According to r2SCAN meta-GGA, gallium aluminum antimonide (Ga<sub>5</sub>AlSb<sub>6</sub>) [C222] has a V/N of 29.0 Å3/atom.

At the DFT (PBE) level, Ga<sub>4</sub>NAs<sub>3</sub> [I-42m] shows a V/N of 20.1 Å3/atom.

According to DFT (PBEsol), cubic perovskite BaNbO3 [Pm-3m] has a V/N of 13.5 Å3/atom. Measurements on it find a volume of 13.18 Å³/atom (diffraction).

According to GFN1-xTB (tight binding), ordered Si<sub>0.75</sub>Ge<sub>0.25</sub> [P-4m2] has a V/N of 22.6 Å3/atom.

At the optB88-vdW level, ordered Hf<sub>0.5</sub>Ti<sub>0.5</sub>NBr<sub>0.25</sub>Cl<sub>0.75</sub> [Pm] shows a V/N of 18.6 Å3/atom.

According to PET-OMAD-S (machine-learned potential), ScNbC2 [R-3m] has a V/N of 11.5 Å3/atom.

At the GFN1-xTB (tight binding) level, ordered Mg<sub>0.5</sub>Cd<sub>0.5</sub>Ga<sub>2</sub>O<sub>4</sub> [R3m] shows a V/N of 11.4 Å3/atom.

At the PW91 level, Hf2TaNbV8 [R3m] shows a V/N of 15.8 Å3/atom.

According to vdW-DF-cx, Te [C2] has a V/N of 33.1 Å3/atom. Experiment gives Te (P3121) a volume of 34.00 Å³/atom (diffraction).

At the DFT (PBE) level, RuNi intermetallic [P4/mmm] shows a V/N of 12.4 Å3/atom.

According to PET-OMat-S+D3(BJ) (machine-learned potential), GaIn<sub>5</sub>Se<sub>5</sub>S [Cm] has a V/N of 28.1 Å3/atom.

According to SevenNet-0 (machine-learned potential), ordered Ba<sub>0.25</sub>Ca<sub>0.75</sub>TiO<sub>3</sub> [Im-3m] has a V/N of 12.1 Å3/atom.

At the r2SCAN meta-GGA level, Cd<sub>6</sub>Te<sub>3</sub>SSe<sub>2</sub> [Cm] shows a V/N of 31.3 Å3/atom.

At the DFT (PBE) level, sodium bismuth titanium oxide (NaBiTi<sub>2</sub>O<sub>6</sub>) [C2/m] shows a V/N of 15.8 Å3/atom.

At the DFT (PBE) level, NiAl<sub>4</sub> intermetallic [I4/m] shows a V/N of 14.7 Å3/atom.

According to PET-MAD-S 1.6 (machine-learned potential), ordered In<sub>0.2</sub>Ga<sub>0.8</sub>P<sub>0.4</sub>Sb<sub>0.6</sub> [Imm2] has a V/N of 26.2 Å3/atom.